DFT results

formula & space group & system & functional & remark & result & lab value \\
\hline
KAgZn3SO3 & Cm & - & evGW0@r²SCAN & - & calculated electronic band gap 2.1 eV & - \\
MgSiO3 & R32 & - & r²SCAN+D3(BJ)-ATM & - & V/N 9 Å³ per atom & MgSiO3 (Pbca): volume = 10.42 Å³/atom (diffraction) \\
La4YLiS8 & I-4 & - & MACE-MPA-0 (machine-learned potential) & - & elastic stiffness constant C44 22.50 GPa; maximum zone-centre phonon frequency ω_max of the modelled cell 284.5 1/cm; isotropic Poisson ratio (VRH) 0.302; polycrystalline longitudinal sound velocity 4.700 km/s; transverse wave speed c_T in a polycrystalline solid 2.505 km/s; Debye temperature from elastic constants 293.4 K & - \\
wolframite-type InVO4 & P2/c & +0.75% biaxial strain in the (100) plane & HSE12s & - & calculated minimum direct energy gap 3.275 eV & - \\
MoTa4NbC6 & P3m1 & - & rSCAN & - & V/N 11 Å³ per atom & - \\
Cs2HgSe & Fm-3m & - & WC & - & electron effective mass m* 0.32 m0 & - \\
Hf4Al2CN & P-3m1 & - & MS-PBEl & - & formation energy per atom -0.9 eV/atom & - \\
AlGaS2Te & Cc & - & PET-OMAD-S (machine-learned potential) & - & G_H 19.83 GPa; modulus of elasticity (Hill average) 48.19 GPa; maximum zone-centre phonon frequency ω_max of the modelled cell 440.8 1/cm; mixing energy relative to Ga2S2Te and Al2S2Te in the I41md structure -0.228 meV per atom; isotropic Poisson ratio (VRH) 0.215; polycrystalline longitudinal sound velocity 3.775 km/s & - \\
YNi2In & R-3m & - & DFT (PBEsol) & - & V/N 17 Å³ per atom & - \\
Sc2Ru4ZnGa & P4/mmm & - & DFT (PBEsol) & without LO-TO splitting & highest-frequency Γ mode without LO–TO splitting 262 1/cm & - \\
Co3Ag2Ru3 & P3m1 & - & r²SCAN+rVV10 & not the ground state & total magnetic moment per atom 0.9 μB per atom & - \\
NbPt4 & I4/m & - & DFT-LDA & - & formation energy per atom -0.5 eV/atom & - \\
ordered MgSn0.5Si0.5N2 & I-42m & - & r²SCAN-L & - & V/N 12 Å³ per atom & - \\
NaAgHgGeSSe3 & P1 & under biaxial strain of -2% in the (010) plane & DFT (PBEsol) & without LO-TO splitting & highest-frequency Γ mode without LO–TO splitting 361 1/cm & - \\
MgGa2 & R32 & - & r2SCAN meta-GGA & - & DOS near E_F (about ±0.2 eV) 0.329 states/eV per atom; Drude ħω_p (rms average over x, y and z) 9.274 eV; Drude plasma energy ħω_p along the c axis 9.483 eV; direction-averaged ρλ 7.745 10⁻¹⁶ Ω m²; product of resistivity and electron mean free path along the c direction 7.229 10⁻¹⁶ Ω m² & - \\
Hf2Pd3Ag & P4mm & - & MS2 & - & DOS near E_F (about ±0.2 eV) 0.377 states/eV per atom & - \\
BaSrS2O8 & P-3m1 & - & DFT (PBEsol) & - & electron effective mass m* 0.66 m0 & - \\
Sb3Te2 & R-3m & - & PET-OMAD-S (machine-learned potential) & doubtful: it relaxed to a cell whose proportions differ from the given one's by over 8% & formation energy per atom -0.1 eV/atom & - \\
YTlSe2 & P63/mmc & under biaxial strain of +2% in the (0001) plane & r2SCAN meta-GGA & - & calculated minimum direct energy gap 2.469 eV & - \\
Na2MoO2Se2 & C2/c & - & DFT (PBEsol) & - & electron effective mass m* 1.12 m0 & - \\
MgSc2Au & Fm-3m & - & r2SCAN meta-GGA & - & formation energy per atom -0.5 eV/atom & - \\
MgNaAgSnS4 & I-4 & under uniaxial strain of +0.8% in the [001] direction & HSE06 hybrid DFT & - & calculated minimum direct energy gap 2.592 eV & - \\
VH & Cccm & - & r²SCAN+rVV10 & - & V/N 8 Å³ per atom & - \\
ordered Cd0.75Zn0.25Se0.25Te0.75 & Cm & - & DFT (PBEsol) & - & orientationally averaged effective hole mass (harmonic average) 0.136 m0; G_H 16.27 GPa; modulus of elasticity (Hill average) 43.57 GPa; isotropic Poisson ratio (VRH) 0.339; polycrystalline longitudinal sound velocity 3.396 km/s & - \\
CdGePSb & I212121 & fixed CdGePAs cell & LC-ωPBE & - & calculated electronic band gap 5.1 eV & - \\
Li3InAl2S6 & I-4 & fixed Li3InAl2Se6 cell & HSE06 hybrid DFT & - & calculated electronic band gap 3.8 eV & - \\
Sr2CuAgP2 & P-6m2 & - & HSE06 hybrid DFT & - & calculated electronic band gap 0.6 eV & - \\
Sc8Li3Mg & Cm & - & r2SCAN meta-GGA & - & DOS near E_F (about ±0.4 eV) 1.270 states/eV per atom; maximum zone-centre phonon frequency ω_max of the modelled cell 331.3 1/cm & - \\
Ca2SnSe4 & Pbam & - & SevenNet-0 (machine-learned potential) & - & bulk modulus 32 GPa & - \\
GaAlS3 & Cmc21 & - & PBE0 & - & calculated electronic band gap 4.2 eV & - \\
InTaSe4 & P2/c & under uniaxial strain of +2% in the [100] direction & DFT (PBEsol) & - & V/N 24 Å³ per atom & - \\
CaAg2In & Fm-3m & at p = 4.5 GPa & DFT-LDA & - & calculated electronic band gap 0.0 eV & - \\